DFT results

zinc-blende AlP (No. 216), -0.8% biaxial strain in the (110) plane by GW (G₀W₀@LDA) -> theoretical electronic band gap 2.3 eV [measured: unstrained AlP (zincblende, F-43m): band gap 2.42 eV (300 K, indirect)]
Sn3GeO8 (No. 71), +0.5% biaxial strain in the (100) plane by HSE06@PBE -> theoretical electronic band gap 2.7 eV
wurtzite InAs (P63mc), -4.5% biaxial strain in the (0001) plane by HSE06 -> theoretical electronic band gap 0.0 eV [measured: InAs (wurtzite, P63mc): band gap 0.48 eV (nanostructure, 10 K, polarized photocurrent spectroscopy)]
alpha-PbO2-type SnO2 (Pbcn), +2% biaxial strain in the (010) plane, other dimensions held by HSE06@PBE -> theoretical electronic band gap 2.5 eV [measured: SnO2 (Pbcn): band gap 3.74 eV (film, optical transmission)]
HfNiGeSi (Pmn21), -2.4% biaxial strain in the (010) plane by AM05 -> theoretical electronic band gap 0.0 eV
Ga2TeSe (No. 156), -0.8% biaxial strain in the (0001) plane by PBE+D3(BJ) -> theoretical electronic band gap 0.5 eV [measured: GaTe0.5Se0.5 (alloy, monoclinic, C2/m): band gap 1.8 eV (nanostructure, photoluminescence)]
BaZnOS (No. 63), -2% uniaxial strain along [100] by r2SCAN -> theoretical electronic band gap 2.7 eV [measured: unstrained BaZnOS (Cmcm): band gap 3.9 eV (powder, diffuse reflectance)]
Ru4GeSi (No. 174) by PBE -> theoretical electronic band gap 0.0 eV
HfTiO4 (No. 115), at 5 GPa by PBE0 -> theoretical electronic band gap 4.6 eV [measured: HfTiO4 (orthorhombic, Pbcn): optical gap 3.42 eV (film, as deposited, indirect allowed transition, XPS Hf:Ti 0.48:0.52, optical absorption)]
Bi4Se3Te3 (No. 6), +0.5% biaxial strain in the (001) plane by HSE06 (remark: doubtful: the k-points may have missed a band edge, or a crossing of bands) -> theoretical electronic band gap 1.1 eV
LiBaBi (No. 187) by MS2 -> theoretical electronic band gap 0.5 eV
rutile MgF2 (No. 136), -3.6% biaxial strain in the (001) plane by mBJ -> theoretical electronic band gap 11.1 eV [measured: unstrained MgF2 (P42/mnm): band gap 12.4 eV (reflectance)]
HfO2 (No. 141), on the lattice of TiO2 by GW (G₀W₀@PBE) -> theoretical electronic band gap 6.3 eV [measured: unstrained HfO2 (monoclinic, P21/c): band gap 5.8 eV]
Na3BrI2 (No. 164) by PBE -> theoretical electronic band gap 3.4 eV
ScRuGe (No. 189), -2.4% biaxial strain in the (0001) plane by LAK -> theoretical electronic band gap 0.0 eV
CdBeSeTe (No. 156) by r2SCAN -> theoretical electronic band gap 0.9 eV
Sc3Al2N5 (No. 139) by HSE03 -> theoretical electronic band gap 1.2 eV
tetragonal CsO2 (I4/mmm), -2% biaxial strain in the (001) plane by LDA -> theoretical electronic band gap 0.0 eV
Ti2GeSi3 (P2/c), +2% biaxial strain in the (001) plane by PBEsol -> theoretical electronic band gap 0.0 eV
SiGe3C4 (No. 215), +2% uniaxial strain along [001], other dimensions held by r²SCAN+D3(BJ) -> theoretical electronic band gap 1.9 eV
MgZrO3 (No. 8), -3.6% biaxial strain in the (001) plane by HSE06@PBE -> theoretical electronic band gap 4.7 eV
Al2BN3 (No. 186) by TASK -> theoretical electronic band gap 5.7 eV
zinc-blende HfC by SCAN -> theoretical electronic band gap 0.6 eV
LiZnF3 (No. 63), at 4 GPa by PBE0@PBE -> theoretical electronic band gap 7.8 eV